DFT results

formula	space group	system	functional	remark	volume [Å³/atom]	measured
K3NaSn3Se8	P4/nbm	-	revPBE	-	35.3	-
Tl4PbTe3	I4/mcm	-	HSE	-	33.4	volume 31.96 Å³/atom (diffraction)
cubic thallium tantalum sulfide Tl3TaS4	I-43m, no. 217	-	RPBE	-	33.0	volume 28.20 Å³/atom (diffraction)
rock-salt YbS	Fm-3m	-	r²SCAN0	-	23.1	volume 22.87 Å³/atom (diffraction)
orthorhombic calcium metagermanate perovskite	-	based on the r2SCAN crystal structure	AFQMC	in a supercell of 20 atoms, carried to the infinite crystal by the RPA	10.4	volume 10.32 Å³/atom (diffraction)
orthorhombic cesium yttrium cadmium selenide CsYCdSe3	Cmcm, no. 63	-	vdW-DF2	-	34.5	volume 30.91 Å³/atom (153 K, diffraction)
cubic SiB6 (silicon hexaboride)	Pm-3m, no. 221	-	HSEsol	-	9.8	volume 10.06 Å³/atom (diffraction)
cubic Laves phase HoRh2	-	-	revPBE+D3	-	17.0	volume 17.06 Å³/atom (diffraction)
CsCl-type HfCo	-	-	PET-OMATPES (a learned potential that was trained on r²SCAN), at its own relaxed structure and not DFT's	-	15.8	volume 15.84 Å³/atom (diffraction)
monoclinic bismuth cadmium sulfide Bi2CdS4	C2/m, no. 12	-	HSE	-	25.5	-
rock-salt europium monoxide	-	-	r²SCAN	-	16.1	volume 17.01 Å³/atom (diffraction)
cerussite (lead carbonate)	-	-	PBE+D3	D3 may have made this false	14.2	volume 13.54 Å³/atom (diffraction)